Simulation summary

monoclinic Mo3Ac2S12 (C2/c, No. 15)
functional: r2SCAN
ΔEf: -1.0 eV per atom

rhombohedral Mg4TeSe3 (R-3m, No. 166), elements: metals
functional: r²SCAN+rVV10
formation energy of the most stable exchange antisite pair: 7.27 eV

L12 Mg3In (Pm-3m)
functional: r2SCAN
shear modulus of elasticity: 24 GPa
E: 60 GPa

AlVMoO7 (P-1)
functional: r2SCAN
bulk modulus K: 97 GPa

orthorhombic AgNa2As (Cmcm, No. 63), (001) surface
functional: r²SCAN+rVV10
E_surf: 0.7 J/m²

tetragonal In2SbAs (I-42d, No. 122), start: HSE06
functional: GW (G0W0 from HSE06)
calculated Eg: 0.3 eV
measured: InAs0.50Sb0.50 (alloy, zinc blende, F-43m): band gap 0.11 eV (film, 5 K, magneto-infrared transmission)

monoclinic Zr3Hf6ScN12 (P2/m, No. 10), (001) surface
functional: LDA
E_surf: 1.6 J/m²

tetragonal RuSb2O6 (P42/mnm, No. 136), face: (0 0 1)
functional: a learned potential, on slabs that it relaxed and DFT didn't
⟨γ⟩_Wulff (MLIP-relaxed slabs, not DFT-relaxed): 1.04 J/m²
relative area of the predominant {hkl} family on the equilibrium crystal shape (ECS), from MLIP-optimized slabs without DFT reoptimization: 54 %
equilibrium crystal shape (ECS) flatness (slabs relaxed by ML potential, not DFT): 1
Wulff shape elongation (MLIP-relaxed slabs, no DFT relaxation): 1.26
Wulff shape sphericity (MLIP-relaxed slabs, no DFT relaxation): 0.95
relative area of the {001} form in the equilibrium morphology (slabs optimised with a machine-learning force field, not by DFT): 1 %

Ba4Sr4Ca4H5F19 (P-42m), (113) surface
functional: r2SCAN
E_surf: 0.3 J/m²

spinel Cr2CuSe4
functional: r2SCAN
net magnetic moment μ: 0.8 Bohr magnetons per atom
measured: saturation moment per atom 0.68 μB (5 K, magnetometry)

tetragonal Mg6Th4Na2CsP6N4F (I4/mmm, No. 139)
functional: r2SCAN
crystal density: 5.16 g cm⁻³
signed distance to the hull of all other phases (positive above): 0 meV/atom
E_coh per atom: 4.63 eV per atom

Zn3CoSe4 (P-4m2)
functional: r2SCAN
crystal density: 5.30 g cm⁻³
signed distance to the hull of all other phases (positive above): 4 meV/atom
E_coh per atom: 3.12 eV per atom

orthorhombic NiDy2Si6 (Cmce, No. 64)
functional: r2SCAN
ΔEf: -0.6 eV per atom

monoclinic SnHf2O5 (C2/c, No. 15)
functional: G0W0 from r²SCAN
calculated direct–fundamental quasiparticle gap difference (G₀W₀, electron–hole interaction neglected): 0.18 eV

hexagonal Zr2CO (P63mc, No. 186)
functional: r2SCAN
net magnetic moment μ: 0.0 Bohr magnetons per atom

Mo2GaC MAX phase (P63/mmc), (10-11) surface
functional: r2SCAN
E_surf: 1.9 J/m²

CuNi3As8O16 (C222)
functional: r2SCAN
average volume per atom: 14 Å³ per atom

tetragonal Rh4FeMn2Sb (I4/mmm, No. 139), (101) surface
functional: r2SCAN
E_surf: 1.6 J/m²

tetragonal In4Zr5 (I4/mmm, No. 139), nonmagnetic calculation
functional: r2SCAN
ΔEf: -0.2 eV per atom

Tb3H5Se2 (P63/mmc)
functional: r2SCAN
crystal density: 7.64 g cm⁻³
signed distance to the hull of all other phases (positive above): -4 meV/atom

tetragonal Be3ZnCd4S8 (P-4, No. 81)
functional: r²SCAN+rVV10
ΔEf: -1.0 eV per atom

orthorhombic InNiNd2 (Cmcm, No. 63), (010) surface
functional: RPBE
remark: relaxed again to a volume 10% larger than its try's
Ead of N using RPBE: -1.28 eV

orthorhombic GaP2O2N3 (Pbam, No. 55), point defect Si_{Ga}
functional: the study of a defect (r²SCAN, against HSE06's band edges)
defect formation energy for a midgap Fermi level, minimized over the allowed atomic chemical potentials: 1.51 eV

trigonal HgCs2 (P-3m1, No. 164)
functional: r²SCAN+rVV10
net magnetic moment μ: 0.0 Bohr magnetons per atom

rhombohedral CaGeB2O6 (R-3, No. 148)
functional: r2SCAN
crystal density: 3.82 g cm⁻³
signed distance to the hull of all other phases (positive above): 6 meV/atom
E_coh per atom: 6.14 eV per atom

Hf3TiPo2 (P4mm)
functional: r²SCAN+D4
shear modulus of elasticity: 29 GPa
E: 72 GPa

Cd3SnSF6 (Pc)
functional: r²SCAN+rVV10
crystal density: 6.01 g cm⁻³
signed distance to the hull of all other phases (positive above): 57 meV/atom
E_coh per atom: 3.57 eV per atom

orthorhombic GaFe3La2Ba4O12F2 (Pmma, No. 51), transition: Néel
functional: r²SCAN+U fit to orders
Néel temperature in the mean-field approximation from a fit to the energies of magnetic configurations: 736 K
paramagnetic Curie temperature θp by total-energy mapping of magnetic orders: -793 K
magnon band width W_mag (fit to spin configurations): 95 meV

triclinic Nb6CeLa4CaO24 (P-1, No. 2)
functional: HSE06
calculated Eg: 3.1 eV

tetragonal Nb2O5 (niobium pentoxide) (I-4, No. 82)
functional: HSE06
calculated Eg: 3.8 eV
measured: Nb2O5 (phase not stated): band gap 3.48 eV

rock-salt strontium oxide (Fm-3m, No. 225)
functional: TDDFT on the F centre (PBE0, in an embedded cluster)
TDDFT ⟨E_abs⟩ of the F center: 3.21 eV
F-centre excitation energy (lowest band component, TD-DFT): 3.21 eV
F-band splitting from TDDFT: 0.00 eV

triclinic ScI4 (P-1, No. 2)
functional: vdW-DF-cx
ΔEf: -1.0 eV per atom